1. Ca1 Pb1 S2 [R$\bar{3}$m, No. 166]: r²SCAN lattice constant a 4.117 Å, c-axis length 20.46 Å, crystal density 5.165 g/cc, mean nearest-neighbour distance 2.894 Å, Ca–neighbour distance averaged over the 6 closest atoms 2.862 Å
2. As1 B2 P1 [P$\bar{4}$m2, No. 115]: r²SCAN lattice constant a 3.293 Å, c-axis length 4.662 Å, crystal density 4.188 g/cc, mean nearest-neighbour distance 2.001 Å, min. B–1NN distance 1.984 Å, maximum first-shell B–neighbour separation r$_{max}$ 2.051 Å
3. C1 Ga1 Hf1 Ta1 [P$\bar{3}$m1, No. 164], -1% biaxial strain in the (11-20) plane: r²SCAN lattice constant a 3.175 Å, c-axis length 13.57 Å, crystal density 12.27 g/cc, mean nearest-neighbour distance 2.354 Å, min. Hf–1NN distance 2.224 Å, maximum first-shell Hf–neighbour separation r$_{max}$ 2.239 Å
4. Al2 B1 P3 [P3m1, No. 156], at 3 GPa: r²SCAN lattice constant a 3.614 Å, c-axis length 9.061 Å, crystal density 2.554 g/cc, mean nearest-neighbour distance 2.155 Å, min. P–1NN distance 1.961 Å, maximum first-shell P–neighbour separation r$_{max}$ 2.345 Å
5. Ag1 B1 O2 [C2/m, No. 12]: r2SCAN+rVV10 lattice constant a 9.941 Å, cell parameter along the b axis 4.035 Å, c-axis length 5.049 Å, crystal density 5.223 g/cc, mean nearest-neighbour distance 1.649 Å, cell angle beta (conventional cell) 108.9 °
6. Mg2 S4 Se1 Zn3 [I$\bar{4}$m2, No. 119]: r²SCAN lattice constant a 3.916 Å, c-axis length 27.90 Å, crystal density 3.509 g/cc, mean nearest-neighbour distance 2.388 Å
7. D022 VPt3 [I4/mmm], -0.75% uniaxial strain along [110]: r²SCAN lattice constant a 3.847 Å, c-axis length 7.933 Å, crystal density 18.00 g/cc, mean nearest-neighbour distance 2.710 Å, min. V–1NN distance 2.710 Å, maximum first-shell V–neighbour separation r$_{max}$ 2.763 Å; vs measured: unstrained VPt3 (I4/mmm): a = 3.846, c = 7.796 Å
8. anticotunnite Li$_2$O: r²SCAN lattice constant a 5.055 Å, cell parameter along the b axis 3.090 Å, c-axis length 5.813 Å, crystal density 2.186 g/cc, mean nearest-neighbour distance 1.939 Å, min. O–1NN distance 1.938 Å; vs measured: Li2O (Fm-3m): density 2013 kg/m³ (298 K)
9. Mo3 S1 Se4 Te1 [Cm, No. 8], -2.4% biaxial strain in the (100) plane: r2SCAN+D3(BJ) lattice constant a 13.35 Å, cell parameter along the b axis 3.240 Å, c-axis length 9.891 Å, crystal density 6.907 g/cc, mean nearest-neighbour distance 2.494 Å, min. Se–1NN distance 2.509 Å
10. Fe5 W3 [P4/mmm, No. 123], at 3 GPa: r²SCAN lattice constant a 2.980 Å, c-axis length 11.65 Å, crystal density 13.33 g/cc, mean nearest-neighbour distance 2.537 Å, min. W–1NN distance 2.579 Å, maximum first-shell W–neighbour separation r$_{max}$ 3.033 Å
11. Al1 As4 B3 [R3m, No. 160], at 8 GPa: r²SCAN lattice constant a 3.446 Å, c-axis length 34.71 Å, crystal density 5.013 g/cc, mean nearest-neighbour distance 2.074 Å, min. B–1NN distance 2.034 Å, maximum first-shell B–neighbour separation r$_{max}$ 2.096 Å
12. Cr1 Fe1 V4 [P4/mmm, No. 123]: r²SCAN lattice constant a 2.888 Å, c-axis length 8.807 Å, crystal density 7.046 g/cc, mean nearest-neighbour distance 2.491 Å, min. Fe–1NN distance 2.489 Å, maximum first-shell Fe–neighbour separation r$_{max}$ 2.489 Å
13. Ge1 Ru2 Ti1 [P4/mmm, No. 123]: r²SCAN lattice constant a 4.232 Å, c-axis length 3.094 Å, crystal density 9.672 g/cc, mean nearest-neighbour distance 2.621 Å
14. Au2 S1 [Pn$\bar{3}$m, No. 224], at 2 GPa: HSE lattice constant a 5.258 Å, crystal density 9.733 g/cc, mean nearest-neighbour distance 2.277 Å, min. S–1NN distance 2.277 Å, maximum first-shell S–neighbour separation r$_{max}$ 2.277 Å, volumetric change -2.580 %; vs measured: Au2 S1 (Pn-3m) at ambient pressure: a = 5.021 Å (diffraction); Au2 S1 (cubic, Pn-3m) at ambient pressure: density 11 g/cm³ (298 K)
15. ordered Mg$_{0.5}$Hg$_{0.5}$S [I$\bar{4}$2d, No. 122]: HSE lattice constant a 5.770 Å, c-axis length 11.64 Å, crystal density 4.955 g/cc, mean nearest-neighbour distance 2.479 Å, Hg–neighbour distance averaged over the 4 closest atoms 2.563 Å
16. C6 Cd1 Cs2 Fe1 N6 [Fm$\bar{3}$m, No. 225], at 8 GPa: HSE lattice constant a 10.37 Å, crystal density 3.520 g/cc, mean nearest-neighbour distance 1.581 Å, min. N–1NN distance 1.158 Å, maximum first-shell N–neighbour separation r$_{max}$ 1.158 Å, volumetric change -11.10 %